Calculated properties

MACE-MPA-0 (machine-learned potential) gives Li5Pd [No. 189] (remark: without LO-TO splitting) a highest phonon wavenumber at q = 0 (without LO–TO splitting) of 386 cm⁻¹.
r2SCAN+D3(BJ) predicts that HfTiPtSe6 [P3m1] (remark: without LO-TO splitting) has a highest phonon wavenumber at q = 0 (without LO–TO splitting) of 287 cm⁻¹.
PET-MAD-S 1.6+D3(BJ) (machine-learned potential) gives ordered GaAs0.2Sb0.8 [No. 8] (remark: without LO-TO splitting) a highest phonon wavenumber at q = 0 (without LO–TO splitting) of 248 cm⁻¹.
PBEsol gives TiNb2Co [Imm2] (remark: without LO-TO splitting) a highest phonon wavenumber at q = 0 (without LO–TO splitting) of 287 cm⁻¹.
In experiments on unstrained Sn (beta-Sn, body-centred tetragonal, I41/amd), the highest zone-centre phonon is 125.1 cm⁻¹ (300 K, Raman scattering). GFN1-xTB (tight binding) gives β-tin (-1% strain applied along the [001] axis) (remark: without LO-TO splitting) a highest phonon wavenumber at q = 0 (without LO–TO splitting) of 208 cm⁻¹.
SevenNet-l3i5 (machine-learned potential) predicts that ordered Si0.5Ge0.125Sn0.375 [No. 8] (-3% strain applied along the [100] axis) (remark: without LO-TO splitting) has a highest phonon wavenumber at q = 0 (without LO–TO splitting) of 424 cm⁻¹.
vdW-DF predicts that HgPb3S4 [No. 123] (remark: without LO-TO splitting) has a highest phonon wavenumber at q = 0 (without LO–TO splitting) of 248 cm⁻¹.
EAM (force field) predicts that CoMo3 [No. 71] (-0.5% strain applied along the [001] axis) (remark: without LO-TO splitting) has a highest phonon wavenumber at q = 0 (without LO–TO splitting) of 271 cm⁻¹.